Computed values

r2SCAN run on hexagonal perovskite RbNiCl3 finished: cell volume per atom = 25 Å³/atom; vs lab value: volume = 24.74 Å³/atom (diffraction)
PBEsol run on BaSrTi2O6 in Pmm2, biaxial ε_∥ = -0.5%, (100) plane (remark: doubtful: the cells may differ in a second way, such as a distortion that only some of them made, so their differences needn't come from the stated change) finished: cell volume per atom = 12 Å³/atom
PBE run on KHfPBr2 in P-6m2 finished: cell volume per atom = 32 Å³/atom
PBE run on MgSnCd2Se4 in C2/m, pressurized to 12 GPa finished: cell volume per atom = 21 Å³/atom
r2SCAN run on RuRh2CoAl4 in P4mm finished: cell volume per atom = 13 Å³/atom
PBEsol run on CuAgIn5Sn in P4mm, pressurized to 1 GPa finished: cell volume per atom = 22 Å³/atom
PBEsol run on cubic BaTiO3, under uniaxial strain of -1% in the [111] direction finished: cell volume per atom = 13 Å³/atom; vs lab value: unstrained BaTiO3 (Pm-3m): volume = 13.14 Å³/atom (298 K, diffraction)
r2SCAN run on WC in P63mc finished: cell volume per atom = 13 Å³/atom; vs lab value: WC (P-6m2): volume = 10.32 Å³/atom (diffraction)